Simulation summary

Task: estimate the r2SCAN+U result for Ni$_{2}$FeSbO$_{6}$ (space group R3) (remark: without scattering by spins).
Answer: a-axis lattice thermal conductivity κ$_{lat}$ at 300 K (r2SCAN+U, phonon BTE) 13.71 W/(m K), r2SCAN+U phonon thermal conductivity in the b direction at 300 K from the Boltzmann transport equation 13.71 W/(m K), lattice thermal conductivity along the c axis at 300 K (BTE, r2SCAN+U) 14.15 W/(m K), phonon thermal conductivity κ$_{ph}$ in the direction where it is highest, from the Boltzmann equation with r2SCAN+U at 300 K 14.15 W/(m K) and average κ$_{L}$ at 300 K without isotope scattering (r2SCAN+U, phonon BTE) 13.99 W/(m K)

Task: estimate the r2SCAN+U result for Ba$_{2}$CuScO$_{4}$ (space group P4/mmm).
Answer: a-axis lattice thermal conductivity κ$_{lat}$ at 300 K (r2SCAN+U, phonon BTE) 4.35 W/(m K), r2SCAN+U phonon thermal conductivity in the b direction at 300 K from the Boltzmann transport equation 4.35 W/(m K), lattice thermal conductivity along the c axis at 300 K (BTE, r2SCAN+U) 3.40 W/(m K), phonon thermal conductivity κ$_{ph}$ in the direction where it is highest, from the Boltzmann equation with r2SCAN+U at 300 K 4.35 W/(m K), phonon mean free path at 50% cumulative lattice thermal conductivity at 300 K (BTE, r2SCAN+U) 10.4 nm and average κ$_{L}$ at 300 K without isotope scattering (r2SCAN+U, phonon BTE) 4.04 W/(m K)

Q: What does r2SCAN+U give for NbV$_{2}$O$_{6}$ (space group P1) (remark: without scattering by spins)?
A: The a-axis lattice thermal conductivity κ$_{lat}$ at 300 K (r2SCAN+U, phonon BTE) is 9.60 W/(m K), the r2SCAN+U phonon thermal conductivity in the b direction at 300 K from the Boltzmann transport equation is 8.27 W/(m K), the lattice thermal conductivity along the c axis at 300 K (BTE, r2SCAN+U) is 9.09 W/(m K), the phonon thermal conductivity κ$_{ph}$ in the direction where it is highest, from the Boltzmann equation with r2SCAN+U at 300 K is 9.64 W/(m K) and the average κ$_{L}$ at 300 K without isotope scattering (r2SCAN+U, phonon BTE) is 8.85 W/(m K).

Task: estimate the r2SCAN+U result for NiTi2O2(PO4)2 (space group P21/c) (remark: without scattering by spins).
Answer: a-axis lattice thermal conductivity κ$_{lat}$ at 300 K (r2SCAN+U, phonon BTE) 6.34 W/(m K), r2SCAN+U phonon thermal conductivity in the b direction at 300 K from the Boltzmann transport equation 5.76 W/(m K), lattice thermal conductivity along the c axis at 300 K (BTE, r2SCAN+U) 5.53 W/(m K), phonon thermal conductivity κ$_{ph}$ in the direction where it is highest, from the Boltzmann equation with r2SCAN+U at 300 K 6.95 W/(m K) and average κ$_{L}$ at 300 K without isotope scattering (r2SCAN+U, phonon BTE) 6.08 W/(m K)

Q: What does r2SCAN+U give for Ga$_{4}$V$_{2}$O$_{9}$ (space group P-3c1) (remark: without scattering by spins)?
A: The a-axis lattice thermal conductivity κ$_{lat}$ at 300 K (r2SCAN+U, phonon BTE) is 4.78 W/(m K), the r2SCAN+U phonon thermal conductivity in the b direction at 300 K from the Boltzmann transport equation is 4.78 W/(m K), the lattice thermal conductivity along the c axis at 300 K (BTE, r2SCAN+U) is 7.78 W/(m K), the phonon thermal conductivity κ$_{ph}$ in the direction where it is highest, from the Boltzmann equation with r2SCAN+U at 300 K is 7.78 W/(m K) and the average κ$_{L}$ at 300 K without isotope scattering (r2SCAN+U, phonon BTE) is 5.83 W/(m K).

Task: estimate the r2SCAN+U result for Ba$_{2}$Co(SO$_{3}$)$_{3}$ (space group P-1) (remark: without scattering by spins).
Answer: a-axis lattice thermal conductivity κ$_{lat}$ at 300 K (r2SCAN+U, phonon BTE) 1.19 W/(m K), r2SCAN+U phonon thermal conductivity in the b direction at 300 K from the Boltzmann transport equation 0.86 W/(m K), lattice thermal conductivity along the c axis at 300 K (BTE, r2SCAN+U) 1.10 W/(m K), phonon thermal conductivity κ$_{ph}$ in the direction where it is highest, from the Boltzmann equation with r2SCAN+U at 300 K 1.29 W/(m K) and average κ$_{L}$ at 300 K without isotope scattering (r2SCAN+U, phonon BTE) 1.07 W/(m K)

Task: estimate the r2SCAN+U result for CrOF (space group Pmn21) (remark: without scattering by spins).
Answer: a-axis lattice thermal conductivity κ$_{lat}$ at 300 K (r2SCAN+U, phonon BTE) 28.85 W/(m K), r2SCAN+U phonon thermal conductivity in the b direction at 300 K from the Boltzmann transport equation 17.72 W/(m K), lattice thermal conductivity along the c axis at 300 K (BTE, r2SCAN+U) 17.54 W/(m K), phonon thermal conductivity κ$_{ph}$ in the direction where it is highest, from the Boltzmann equation with r2SCAN+U at 300 K 28.85 W/(m K) and average κ$_{L}$ at 300 K without isotope scattering (r2SCAN+U, phonon BTE) 21.62 W/(m K)

Q: What does r2SCAN+U give for nickel gallate (space group Imma) (remark: without scattering by spins)?
A: The a-axis lattice thermal conductivity κ$_{lat}$ at 300 K (r2SCAN+U, phonon BTE) is 35.77 W/(m K), the r2SCAN+U phonon thermal conductivity in the b direction at 300 K from the Boltzmann transport equation is 35.39 W/(m K), the lattice thermal conductivity along the c axis at 300 K (BTE, r2SCAN+U) is 36.80 W/(m K), the phonon thermal conductivity κ$_{ph}$ in the direction where it is highest, from the Boltzmann equation with r2SCAN+U at 300 K is 36.80 W/(m K) and the average κ$_{L}$ at 300 K without isotope scattering (r2SCAN+U, phonon BTE) is 36.56 W/(m K).
In experiments on NiGa2O4 (alloy, Fd-3m), the thermal conductivity is 9 W/(m K) (film, 50 nm, 295 K, time-domain thermoreflectance).

Task: estimate the r2SCAN+U result for Sr$_{2}$MnSbO$_{6}$ (space group I4/m) (remark: without scattering by spins).
Answer: a-axis lattice thermal conductivity κ$_{lat}$ at 300 K (r2SCAN+U, phonon BTE) 4.69 W/(m K), r2SCAN+U phonon thermal conductivity in the b direction at 300 K from the Boltzmann transport equation 4.69 W/(m K), lattice thermal conductivity along the c axis at 300 K (BTE, r2SCAN+U) 3.97 W/(m K), phonon thermal conductivity κ$_{ph}$ in the direction where it is highest, from the Boltzmann equation with r2SCAN+U at 300 K 4.69 W/(m K) and average κ$_{L}$ at 300 K without isotope scattering (r2SCAN+U, phonon BTE) 4.46 W/(m K)

Task: estimate the r2SCAN+U result for Ca$_{2}$TaMoO$_{6}$ (space group P2$_{1}$/m) (remark: without scattering by spins).
Answer: a-axis lattice thermal conductivity κ$_{lat}$ at 300 K (r2SCAN+U, phonon BTE) 5.28 W/(m K), r2SCAN+U phonon thermal conductivity in the b direction at 300 K from the Boltzmann transport equation 5.56 W/(m K), lattice thermal conductivity along the c axis at 300 K (BTE, r2SCAN+U) 5.24 W/(m K), phonon thermal conductivity κ$_{ph}$ in the direction where it is highest, from the Boltzmann equation with r2SCAN+U at 300 K 5.56 W/(m K) and average κ$_{L}$ at 300 K without isotope scattering (r2SCAN+U, phonon BTE) 5.39 W/(m K)

Q: What does r2SCAN+U give for Co$_{2}$Te$_{3}$O$_{8}$ (space group C2/c) (remark: without scattering by spins)?
A: The a-axis lattice thermal conductivity κ$_{lat}$ at 300 K (r2SCAN+U, phonon BTE) is 2.68 W/(m K), the r2SCAN+U phonon thermal conductivity in the b direction at 300 K from the Boltzmann transport equation is 2.45 W/(m K), the lattice thermal conductivity along the c axis at 300 K (BTE, r2SCAN+U) is 2.83 W/(m K), the phonon thermal conductivity κ$_{ph}$ in the direction where it is highest, from the Boltzmann equation with r2SCAN+U at 300 K is 3.04 W/(m K) and the average κ$_{L}$ at 300 K without isotope scattering (r2SCAN+U, phonon BTE) is 2.63 W/(m K).

Q: What does r2SCAN+U give for NiAsO$_{3}$ (space group P1) (remark: without scattering by spins)?
A: The a-axis lattice thermal conductivity κ$_{lat}$ at 300 K (r2SCAN+U, phonon BTE) is 8.03 W/(m K), the r2SCAN+U phonon thermal conductivity in the b direction at 300 K from the Boltzmann transport equation is 5.37 W/(m K), the lattice thermal conductivity along the c axis at 300 K (BTE, r2SCAN+U) is 6.43 W/(m K), the phonon thermal conductivity κ$_{ph}$ in the direction where it is highest, from the Boltzmann equation with r2SCAN+U at 300 K is 9.10 W/(m K) and the average κ$_{L}$ at 300 K without isotope scattering (r2SCAN+U, phonon BTE) is 6.59 W/(m K).

Q: What does r2SCAN+U give for spinel magnesium chromite (remark: without scattering by spins)?
A: The a-axis lattice thermal conductivity κ$_{lat}$ at 300 K (r2SCAN+U, phonon BTE) is 58.84 W/(m K), the r2SCAN+U phonon thermal conductivity in the b direction at 300 K from the Boltzmann transport equation is 58.84 W/(m K), the lattice thermal conductivity along the c axis at 300 K (BTE, r2SCAN+U) is 58.84 W/(m K), the phonon thermal conductivity κ$_{ph}$ in the direction where it is highest, from the Boltzmann equation with r2SCAN+U at 300 K is 58.84 W/(m K) and the average κ$_{L}$ at 300 K without isotope scattering (r2SCAN+U, phonon BTE) is 59.97 W/(m K).

Task: estimate the r2SCAN+U result for Mg$_{30}$CdCoO$_{32}$ (space group P4/mmm) (remark: without scattering by spins).
Answer: a-axis lattice thermal conductivity κ$_{lat}$ at 300 K (r2SCAN+U, phonon BTE) 21.96 W/(m K), r2SCAN+U phonon thermal conductivity in the b direction at 300 K from the Boltzmann transport equation 21.96 W/(m K), lattice thermal conductivity along the c axis at 300 K (BTE, r2SCAN+U) 22.41 W/(m K), phonon thermal conductivity κ$_{ph}$ in the direction where it is highest, from the Boltzmann equation with r2SCAN+U at 300 K 22.41 W/(m K) and average κ$_{L}$ at 300 K without isotope scattering (r2SCAN+U, phonon BTE) 22.94 W/(m K)

Task: estimate the r2SCAN+U result for spinel cobalt manganite (remark: without scattering by spins).
Answer: a-axis lattice thermal conductivity κ$_{lat}$ at 300 K (r2SCAN+U, phonon BTE) 22.52 W/(m K), r2SCAN+U phonon thermal conductivity in the b direction at 300 K from the Boltzmann transport equation 22.52 W/(m K), lattice thermal conductivity along the c axis at 300 K (BTE, r2SCAN+U) 13.91 W/(m K), phonon thermal conductivity κ$_{ph}$ in the direction where it is highest, from the Boltzmann equation with r2SCAN+U at 300 K 22.52 W/(m K) and average κ$_{L}$ at 300 K without isotope scattering (r2SCAN+U, phonon BTE) 19.66 W/(m K)

Q: What does r2SCAN+U give for FePtO$_{4}$ (space group Cmmm) (remark: without scattering by electrons or spins; metallic, and in good metals electrons carry most of the heat; the lattice part leaves out scattering by electrons, so may be too high)?
A: The a-axis lattice thermal conductivity κ$_{lat}$ at 300 K (r2SCAN+U, phonon BTE) is 32.02 W/(m K), the r2SCAN+U phonon thermal conductivity in the b direction at 300 K from the Boltzmann transport equation is 18.01 W/(m K), the lattice thermal conductivity along the c axis at 300 K (BTE, r2SCAN+U) is 68.23 W/(m K), the phonon thermal conductivity κ$_{ph}$ in the direction where it is highest, from the Boltzmann equation with r2SCAN+U at 300 K is 68.23 W/(m K) and the average κ$_{L}$ at 300 K without isotope scattering (r2SCAN+U, phonon BTE) is 39.70 W/(m K).

Task: estimate the r2SCAN+U result for Y$_{3}$VO$_{6}$ (space group R-3) (remark: without scattering by spins).
Answer: a-axis lattice thermal conductivity κ$_{lat}$ at 300 K (r2SCAN+U, phonon BTE) 4.58 W/(m K), r2SCAN+U phonon thermal conductivity in the b direction at 300 K from the Boltzmann transport equation 4.58 W/(m K), lattice thermal conductivity along the c axis at 300 K (BTE, r2SCAN+U) 4.34 W/(m K), phonon thermal conductivity κ$_{ph}$ in the direction where it is highest, from the Boltzmann equation with r2SCAN+U at 300 K 4.58 W/(m K) and average κ$_{L}$ at 300 K without isotope scattering (r2SCAN+U, phonon BTE) 4.50 W/(m K)

Task: estimate the r2SCAN+U result for Ni4B2S6O25 (space group P-3) (remark: without scattering by spins).
Answer: a-axis lattice thermal conductivity κ$_{lat}$ at 300 K (r2SCAN+U, phonon BTE) 4.19 W/(m K), r2SCAN+U phonon thermal conductivity in the b direction at 300 K from the Boltzmann transport equation 4.19 W/(m K), lattice thermal conductivity along the c axis at 300 K (BTE, r2SCAN+U) 4.20 W/(m K), phonon thermal conductivity κ$_{ph}$ in the direction where it is highest, from the Boltzmann equation with r2SCAN+U at 300 K 4.20 W/(m K) and average κ$_{L}$ at 300 K without isotope scattering (r2SCAN+U, phonon BTE) 4.21 W/(m K)

Q: What does r2SCAN+U give for FeS2O6 (space group P-1) (remark: without scattering by spins)?
A: The a-axis lattice thermal conductivity κ$_{lat}$ at 300 K (r2SCAN+U, phonon BTE) is 2.56 W/(m K), the r2SCAN+U phonon thermal conductivity in the b direction at 300 K from the Boltzmann transport equation is 1.89 W/(m K), the lattice thermal conductivity along the c axis at 300 K (BTE, r2SCAN+U) is 1.84 W/(m K), the phonon thermal conductivity κ$_{ph}$ in the direction where it is highest, from the Boltzmann equation with r2SCAN+U at 300 K is 2.61 W/(m K) and the average κ$_{L}$ at 300 K without isotope scattering (r2SCAN+U, phonon BTE) is 2.08 W/(m K).

Q: What does r2SCAN+U give for SrMnTeO$_{6}$ (space group P312) (remark: without scattering by spins)?
A: The a-axis lattice thermal conductivity κ$_{lat}$ at 300 K (r2SCAN+U, phonon BTE) is 12.54 W/(m K), the r2SCAN+U phonon thermal conductivity in the b direction at 300 K from the Boltzmann transport equation is 12.54 W/(m K), the lattice thermal conductivity along the c axis at 300 K (BTE, r2SCAN+U) is 5.77 W/(m K), the phonon thermal conductivity κ$_{ph}$ in the direction where it is highest, from the Boltzmann equation with r2SCAN+U at 300 K is 12.54 W/(m K) and the average κ$_{L}$ at 300 K without isotope scattering (r2SCAN+U, phonon BTE) is 10.41 W/(m K).

Task: estimate the r2SCAN+U+rVV10 result for ScCrBr$_{6}$ (space group P-31c) (remark: without scattering by spins).
Answer: a-axis lattice thermal conductivity κ$_{lat}$ at 300 K (r2SCAN+U, phonon BTE) 2.85 W/(m K), r2SCAN+U phonon thermal conductivity in the b direction at 300 K from the Boltzmann transport equation 2.85 W/(m K), lattice thermal conductivity along the c axis at 300 K (BTE, r2SCAN+U) 0.63 W/(m K), average κ$_{L}$ at 300 K without isotope scattering (r2SCAN+U, phonon BTE) 2.12 W/(m K) and phonon thermal conductivity at 300 K in the direction of best heat conduction, from r2SCAN+U with van der Waals interactions 2.85 W/(m K)

Q: What does r2SCAN+U give for zincochromite (zinc chromite) (remark: without scattering by spins)?
A: The a-axis lattice thermal conductivity κ$_{lat}$ at 300 K (r2SCAN+U, phonon BTE) is 46.54 W/(m K), the r2SCAN+U phonon thermal conductivity in the b direction at 300 K from the Boltzmann transport equation is 46.54 W/(m K), the lattice thermal conductivity along the c axis at 300 K (BTE, r2SCAN+U) is 46.54 W/(m K), the phonon thermal conductivity κ$_{ph}$ in the direction where it is highest, from the Boltzmann equation with r2SCAN+U at 300 K is 46.54 W/(m K) and the average κ$_{L}$ at 300 K without isotope scattering (r2SCAN+U, phonon BTE) is 48.01 W/(m K).

Q: What does r2SCAN+U give for LiVF$_{3}$ (space group R3c) (remark: without scattering by spins)?
A: The a-axis lattice thermal conductivity κ$_{lat}$ at 300 K (r2SCAN+U, phonon BTE) is 3.40 W/(m K), the r2SCAN+U phonon thermal conductivity in the b direction at 300 K from the Boltzmann transport equation is 3.40 W/(m K), the lattice thermal conductivity along the c axis at 300 K (BTE, r2SCAN+U) is 3.74 W/(m K), the phonon thermal conductivity κ$_{ph}$ in the direction where it is highest, from the Boltzmann equation with r2SCAN+U at 300 K is 3.74 W/(m K) and the average κ$_{L}$ at 300 K without isotope scattering (r2SCAN+U, phonon BTE) is 3.52 W/(m K).

Task: estimate the r2SCAN+U+rVV10 result for AlVTe$_{2}$O$_{8}$ (space group P2$_{1}$/c).
Answer: a-axis lattice thermal conductivity κ$_{lat}$ at 300 K (r2SCAN+U, phonon BTE) 2.75 W/(m K), r2SCAN+U phonon thermal conductivity in the b direction at 300 K from the Boltzmann transport equation 3.83 W/(m K), lattice thermal conductivity along the c axis at 300 K (BTE, r2SCAN+U) 3.58 W/(m K), 4-phonon to total scattering rate ratio τ$_{4ph}$⁻¹/τ$_{tot}$⁻¹ for heat-carrying modes (phonon BTE, r2SCAN+U, 300 K) 7.0 %, phonon mean free path at 50% cumulative lattice thermal conductivity at 300 K (BTE, r2SCAN+U) 35.6 nm and average κ$_{L}$ at 300 K without isotope scattering (r2SCAN+U, phonon BTE) 3.25 W/(m K)

Task: estimate the r2SCAN+U result for LuTiO$_{3}$ perovskite (remark: without scattering by spins).
Answer: a-axis lattice thermal conductivity κ$_{lat}$ at 300 K (r2SCAN+U, phonon BTE) 5.00 W/(m K), r2SCAN+U phonon thermal conductivity in the b direction at 300 K from the Boltzmann transport equation 4.06 W/(m K), lattice thermal conductivity along the c axis at 300 K (BTE, r2SCAN+U) 4.37 W/(m K), phonon thermal conductivity κ$_{ph}$ in the direction where it is highest, from the Boltzmann equation with r2SCAN+U at 300 K 5.00 W/(m K) and average κ$_{L}$ at 300 K without isotope scattering (r2SCAN+U, phonon BTE) 4.50 W/(m K)

Task: estimate the r2SCAN+U result for Cu$_{2}$ScO$_{4}$ (space group C2/c) (remark: without scattering by spins).
Answer: a-axis lattice thermal conductivity κ$_{lat}$ at 300 K (r2SCAN+U, phonon BTE) 15.08 W/(m K), r2SCAN+U phonon thermal conductivity in the b direction at 300 K from the Boltzmann transport equation 11.42 W/(m K), lattice thermal conductivity along the c axis at 300 K (BTE, r2SCAN+U) 15.48 W/(m K), phonon thermal conductivity κ$_{ph}$ in the direction where it is highest, from the Boltzmann equation with r2SCAN+U at 300 K 15.82 W/(m K) and average κ$_{L}$ at 300 K without isotope scattering (r2SCAN+U, phonon BTE) 13.42 W/(m K)

Q: What does r2SCAN+U give for rhombohedral BiFeO3 (space group R3c) (remark: without scattering by spins)?
A: The a-axis lattice thermal conductivity κ$_{lat}$ at 300 K (r2SCAN+U, phonon BTE) is 3.88 W/(m K), the r2SCAN+U phonon thermal conductivity in the b direction at 300 K from the Boltzmann transport equation is 3.88 W/(m K), the lattice thermal conductivity along the c axis at 300 K (BTE, r2SCAN+U) is 3.76 W/(m K), the phonon thermal conductivity κ$_{ph}$ in the direction where it is highest, from the Boltzmann equation with r2SCAN+U at 300 K is 3.88 W/(m K) and the average κ$_{L}$ at 300 K without isotope scattering (r2SCAN+U, phonon BTE) is 3.84 W/(m K).
Experiment gives BiFeO3 (R3c) a thermal conductivity of 2.17 W/(m K) (295 K, optothermal Raman thermometry).

Task: estimate the r2SCAN+U result for 4H-BaSrMn$_{2}$O$_{6}$ (remark: without scattering by spins).
Answer: a-axis lattice thermal conductivity κ$_{lat}$ at 300 K (r2SCAN+U, phonon BTE) 4.64 W/(m K), r2SCAN+U phonon thermal conductivity in the b direction at 300 K from the Boltzmann transport equation 4.64 W/(m K), lattice thermal conductivity along the c axis at 300 K (BTE, r2SCAN+U) 4.78 W/(m K), phonon thermal conductivity κ$_{ph}$ in the direction where it is highest, from the Boltzmann equation with r2SCAN+U at 300 K 4.78 W/(m K) and average κ$_{L}$ at 300 K without isotope scattering (r2SCAN+U, phonon BTE) 4.70 W/(m K)

Task: estimate the r2SCAN+U result for juangodoyite Na$_{2}$Cu(CO$_{3}$)$_{2}$ (space group P2$_{1}$/c) (remark: without scattering by spins).
Answer: a-axis lattice thermal conductivity κ$_{lat}$ at 300 K (r2SCAN+U, phonon BTE) 1.21 W/(m K), r2SCAN+U phonon thermal conductivity in the b direction at 300 K from the Boltzmann transport equation 1.82 W/(m K), lattice thermal conductivity along the c axis at 300 K (BTE, r2SCAN+U) 1.55 W/(m K), phonon thermal conductivity κ$_{ph}$ in the direction where it is highest, from the Boltzmann equation with r2SCAN+U at 300 K 1.82 W/(m K) and average κ$_{L}$ at 300 K without isotope scattering (r2SCAN+U, phonon BTE) 1.55 W/(m K)

Task: estimate the r2SCAN+U result for AlMoO$_{4}$ (space group Cmmm) (remark: without scattering by spins).
Answer: a-axis lattice thermal conductivity κ$_{lat}$ at 300 K (r2SCAN+U, phonon BTE) 23.33 W/(m K), r2SCAN+U phonon thermal conductivity in the b direction at 300 K from the Boltzmann transport equation 18.24 W/(m K), lattice thermal conductivity along the c axis at 300 K (BTE, r2SCAN+U) 23.87 W/(m K), phonon thermal conductivity κ$_{ph}$ in the direction where it is highest, from the Boltzmann equation with r2SCAN+U at 300 K 23.87 W/(m K) and average κ$_{L}$ at 300 K without isotope scattering (r2SCAN+U, phonon BTE) 22.48 W/(m K)

Task: estimate the r2SCAN+U result for MgPt3O6 (space group Cmmm).
Answer: a-axis lattice thermal conductivity κ$_{lat}$ at 300 K (r2SCAN+U, phonon BTE) 30.77 W/(m K), r2SCAN+U phonon thermal conductivity in the b direction at 300 K from the Boltzmann transport equation 22.71 W/(m K), lattice thermal conductivity along the c axis at 300 K (BTE, r2SCAN+U) 38.68 W/(m K), phonon thermal conductivity κ$_{ph}$ in the direction where it is highest, from the Boltzmann equation with r2SCAN+U at 300 K 38.68 W/(m K), phonon mean free path at 50% cumulative lattice thermal conductivity at 300 K (BTE, r2SCAN+U) 113.1 nm and average κ$_{L}$ at 300 K without isotope scattering (r2SCAN+U, phonon BTE) 31.12 W/(m K)

Task: estimate the r2SCAN+U result for Mg$_{2}$Mn$_{3}$O$_{8}$ (space group R-3m) (remark: without scattering by spins).
Answer: a-axis lattice thermal conductivity κ$_{lat}$ at 300 K (r2SCAN+U, phonon BTE) 27.23 W/(m K), r2SCAN+U phonon thermal conductivity in the b direction at 300 K from the Boltzmann transport equation 27.23 W/(m K), lattice thermal conductivity along the c axis at 300 K (BTE, r2SCAN+U) 16.80 W/(m K), phonon thermal conductivity κ$_{ph}$ in the direction where it is highest, from the Boltzmann equation with r2SCAN+U at 300 K 27.23 W/(m K) and average κ$_{L}$ at 300 K without isotope scattering (r2SCAN+U, phonon BTE) 23.89 W/(m K)